Compound & Symmetry & Case & Functional & Remark & Result & expt. \\
\hline
tetragonal GaNaSi$_2$ & I$\bar{4}$2d, tetragonal & - & DFT (PBE) & - & calculated electronic band gap 0.29 eV & - \\
D88 Zr$_5$Si$_3$ & - & - & DFT (r2SCAN) & - & mean atomic volume 19.3 A^3/atom & volume = 18.71 Å³/atom (diffraction) \\
CuTiS2 & R3m & - & DFT (r2SCAN) & - & crystallographic density D$_x$ 4.45 g/cm³; E$_{hull}$ (compound itself excluded from the hull) 77 meV atom⁻¹; cohesion energy 4.73 eV/atom; Fermi-level density of states 0.52 per eV per atom & - \\
monoclinic TiRa$_2$O$_4$ & P2$_1$/c, monoclinic & - & DFT (r2SCAN) & - & crystallographic density D$_x$ 7.05 g/cm³; E$_{hull}$ (compound itself excluded from the hull) -49 meV atom⁻¹; cohesion energy 5.90 eV/atom & - \\
triclinic ScN$_3$H$_6$ & P$\bar{1}$, triclinic & - & hybrid DFT (HSE06) & - & calculated electronic band gap 4.22 eV & - \\
Ba2BiSbO6 & R-3 & - & DFT (r2SCAN) & without LO-TO splitting & maximum zone-center phonon frequency (no LO-TO splitting) 684 cm⁻¹ & - \\
monoclinic W$_4$Pd$_3$Se$_4$S$_{10}$ & C2, monoclinic & - & optB86b-vdW & - & net spin moment 0.00 Bohr magnetons per atom & - \\
Bi2TeI & R-3m & - & rev-vdW-DF2 & - & crystallographic density D$_x$ 7.36 g/cm³; E$_{hull}$ (compound itself excluded from the hull) 21 meV atom⁻¹; Fermi-level density of states 0.02 per eV per atom & - \\
rhombohedral Li$_2$Ti$_3$N$_7$ & R$\bar{3}$m, rhombohedral & - & r²SCAN+D4 & - & mean atomic volume 9.5 A^3/atom & - \\
PtTe & R-3m & wavelength: 633, thickness: 10 & r²SCAN+rVV10, from the optical spectrum & - & Drude plasma frequency 6.24 eV & - \\
orthorhombic AlCdSbSe & Pmn2$_1$, orthorhombic & - & r²SCAN+rVV10 & - & E$_f$ -0.51 eV/atom & - \\
monoclinic SnCuLiSe$_3$ & Cm, monoclinic & - & DFT (r2SCAN) & - & electron effective mass m* 0.16 mₑ & - \\
Mg2SnO4 & Cmmm & - & hybrid DFT (HSE06) & - & calculated electronic band gap 4.78 eV & - \\
orthorhombic IrAsSe & Pmn2$_1$, orthorhombic & - & r²SCAN with spin-orbit coupling & - & proportion of conduction band edge spin polarization along one axis, r2SCAN meta-GGA 100 %; CB-edge spin splitting Δ$_c$ from r2SCAN 151 meV; spin splitting at the top of the valence band with the r2SCAN meta-GGA 7 meV; r2SCAN VBM valley splitting 0.000 meV & - \\
GeAs2Te4 & R-3m & - & DFT (r2SCAN) & - & electronic part of the relative permittivity (ε$_{el}$) 66.26 & - \\
monoclinic Lu$_2$Br$_2$Cl & C2/m, monoclinic & - & a calculation of effective masses (r²SCAN on HSE06+D3's structure, without spin-orbit coupling) & - & m$_h$* along the lightest direction 2.96 mₑ; energy separation between the highest and second-highest valence bands at the VBM k-point 0.61 eV; smallest vertical gap to the next band up among states near the conduction band edge 0.05 eV; smallest separation ΔE$_{min}$ to the next band for near-edge hole states 0.32 eV & - \\
hexagonal Ag$_3$ReP$_2$ & P$\bar{6}$m2, hexagonal & - & DFT (PBEsol) & - & crystallographic density D$_x$ 9.61 g/cm³; Fermi-level density of states 0.38 per eV per atom & - \\
tetragonal PdLiH & P4/mmm, tetragonal & - & linear response in r²SCAN & - & electron-phonon coupling constant 0.25 & - \\
hexagonal Sn$_3$AlNb$_2$Zr$_3$ & P6$_3$/mcm, hexagonal & - & a learned potential, quasi-harmonic to first order, on a structure that the potential relaxed and DFT didn't & - & MLIP-predicted c-axis CTE at room temperature 8.8 10⁻⁶/K & - \\
CuI & P63/mmc & - & optB86b-vdW & - & calculated electronic band gap 0.87 eV & CuI (F-43m): band gap = 2.94 eV (300 K, direct) \\
orthorhombic Li$_3$H$_2$F & Cmc2$_1$, orthorhombic & - & DFT (r2SCAN) & without LO-TO splitting & maximum zone-center phonon frequency (no LO-TO splitting) 1142 cm⁻¹ & - \\
tetragonal Cu$_2$Ca$_3$S$_2$F$_4$ & I4/mmm, tetragonal & - & the Wannier-Mott model (on r²SCAN's masses and permittivity) & - & E$_b$ (Wannier-Mott) 0.261 eV; a$_{exc}$ (Wannier-Mott) 6.5 Å & - \\
rhombohedral Sn$_2$NaSb$_2$ & R$\bar{3}$m, rhombohedral & - & r²SCAN+rVV10 & - & E$_f$ -0.20 eV/atom & - \\
orthorhombic TiCs$_2$S$_3$ & Cmcm, orthorhombic & - & hybrid DFT (HSE06) & - & calculated electronic band gap 2.28 eV & - \\